Lattice constant a: theory against experiment

antiperovskite La3CSn. Experiment gives 5.133 Å (cubic antiperovskite). Calculations give 5.222 Å with r²SCAN.

K2CdSe2O6 (R-3m). Measurements give 5.697 Å (298 K, diffraction). Calculations give 5.622 Å with LDA, 5.701 Å with GGA-PBEsol, 5.797 Å with GGA-PBE and 5.71 Å with r²SCAN.

NaFeO2 (R-3m). Experiment gives 3.03 Å (F5_1 type). Calculations give 2.855 Å with LDA.

NaMgF3 (Pm-3m). Measurements give 3.96 Å (cubic perovskite, above 900 C) and 3.955 Å (perovskite, high-temperature form, above 900 C). Calculations give 3.898 Å with GGA-PBEsol, 3.944 Å with GGA-PBE and 3.887 Å with r²SCAN.

rock-salt LaSe. Measurements give 6.067 Å (NaCl type (B1), powder, synchrotron x-ray diffraction). Calculations give 6.104 Å with GGA-PBE, 6.105 Å with r²SCAN, 6.076 Å with PBE0, 6.199 Å with LAK, 5.978 Å with LDA, 6.007 Å with revPBE+D3, 6.088 Å with r²SCAN+D4 and 6.08 Å with r²SCAN+rVV10.

Pr3Co13B2 (P6/mmm). Measurements give 5.067 Å (298 K) and 5.092 Å (298 K). Calculations give 5.093 Å with GGA-PBE.

MnRhAs (P-62m). Measurements give 6.482 Å (diffraction). Calculations give 6.506 Å with r²SCAN and 6.412 Å with GGA-PBEsol.

Ruddlesden–Popper Cs2PbCl2I2. Measurements give 5.638 Å. Calculations give 5.697 Å with r²SCAN and 5.722 Å with HSE06.